First-principles data

the Hf₃Fe₂In (1 1 0) surface (space group P4/mmm) (12.9 Å film) was studied in PET-OMat-S (machine-learned potential), where its surface formation energy equals 1.6 J/m². Pb substituting for Al in a sheet of AlCl3 (1 in 8) was studied in HSE06, where its energy of substitution equals 3.9 eV. Within r2SCAN, HgZnO2 (space group R-3m) (remark: doubtful) is found to have a m_h* (harmonic average over directions) of 1.265 m₀. Within TM, Rh substituting for Sn in pyrite-type SnO2 (space group Pa-3) (1 in 16) (remark: doubtful: it includes the strain energy of another functional's geometry) is found to have an energy of substitution of 3.8 eV. Neutral Mg on the Al site (MgAl) in Ca₃Mg₂Al (space group P2/m) (48-atom cell) was studied in r2SCAN+D3(BJ)-ATM, where its average DOS within approximately ±0.4 eV of the Fermi level equals 0.656 states/eV per atom. Ti5Fe4Rh (space group P4/mmm) was studied in r2SCAN (remark: doubtful), where its average DOS within approximately ±0.2 eV of the Fermi level equals 0.570 states/eV per atom, its spin polarization around the Fermi energy equals 4.72 %, its modulus of rigidity (Hill average) equals 70.23 GPa, its Hill-averaged Young's modulus equals 153.0 GPa, its single-crystal elastic constant C11 equals 182.9 GPa and its single-crystal elastic constant C12 equals 2.78 GPa. Hf₂Mn₃Ga (space group R-3m) was studied in PBEsol, where its lattice parameter a equals 4.853 Å and its c-axis lattice parameter equals 12.40 Å. Within r2SCAN-L, Mo incorporated on the Ge sublattice (MoGe) (6-fold site) in Ge₃N₄ (space group I4₁/amd) (1 in 12) (remark: doubtful: it includes the strain energy of another functional's geometry) is found to have an energy of substitution of 0.6 eV. Within HSE06, the Sc₃Au₂CuZn₃ (10-10) surface (space group P-62m) (12.2 Å film) (remark: doubtful: it includes the strain energy of another functional's geometry) is found to have a surface formation energy of 1.6 J/m². Ba₂V₂O₇ (space group C2/m) was studied in r2SCAN+rVV10 (remark: doubtful), where its electron effective mass m* equals 2.42 m₀. Within BEEF-vdW, the La₂NBi (1 0 0) surface (space group P4/nmm) (4.8 Å film) is found to have a VBM depth below vacuum of 3.4 eV. Within LDA, the zinc-blende InP (1 1 0) surface (18.7 Å film) is found to have an E_vac − E_CBM of 4.6 eV. When it is measured, the electron affinity is 4.4 eV ((110) face, derived from the photoelectric threshold). Within DD-r2SCANH, a neutral O interstitial in YInSe2 (space group R3m) (28-atom cell) is found to have a theoretical largest eigenvalue gap in the neighborhood of the Fermi level of 1.624 eV and a theoretical occupied-unoccupied gap of 1.624 eV. VCu₂Ni (space group I-4m2) was studied in r2SCAN (remark: doubtful: the cell and its end members may not have kept one structure), where its mixing energy relative to VNi₃ and VCu₃ in the I4/mmm structure equals 2.954 meV per atom. Ag₃Cu₄ (space group I4/mmm) was studied in r2SCAN, where its lattice parameter a equals 2.843 Å and its c-axis lattice parameter equals 24.20 Å. Within LDA, CoNi₂Cu₂Al₅ (space group P4mm) is found to have a net spin moment of 0.0 μB per atom.